## ordered Si0.5Ge0.5O2 in I-4, tetragonal
CAM-B3LYP results
theoretical band gap: 9.94 eV

## Rh3Mg2In in P4/mmm, on the lattice of Rh3Zn2In
r²SCAN results
theoretical band gap: 0.00 eV

## Hf2PdNi3Al2 in P3m1, -1% uniaxial strain along [11-20]
r²SCAN results
theoretical band gap: 0.00 eV

## PdRu5Ge3 in Amm2, orthorhombic, on the lattice of PdPt5Ge3
HSE06 results
theoretical band gap: 0.00 eV

## Hf4CN2 in P1, P1 order with 75% unlike pairs
r²SCAN results
theoretical band gap: 0.00 eV

## K2PtF6 (potassium hexafluoroplatinate) in P-3m1, trigonal
GW (G0W0 from PBE) results
theoretical band gap: 6.58 eV

## MnTe2 in Cmce
HSE06 results
theoretical band gap: 0.00 eV

## Ag4CdHgBr8 in Amm2, orthorhombic
GGA-PBEsol results
theoretical band gap: 1.13 eV

## Hf4Ru5Zn in P4/mmm, at 10 GPa
r²SCAN results
theoretical band gap: 0.00 eV

## SiCl4 in I-43m, at 0.5 GPa
DD-r2SCANH results
theoretical band gap: 9.75 eV

## Hf3GeO in Cmcm, orthorhombic, -2.4% uniaxial strain along [100]
GGA-PBEsol results
theoretical band gap: 0.00 eV

## L21 MnCo2Ge, +2% biaxial strain in the (111) plane, other dimensions held
HSE06 results
theoretical band gap: 0.00 eV
observed: unstrained MnCo2Ge (L21 Heusler, Fm-3m): band gap 0 eV (metallic, no gap)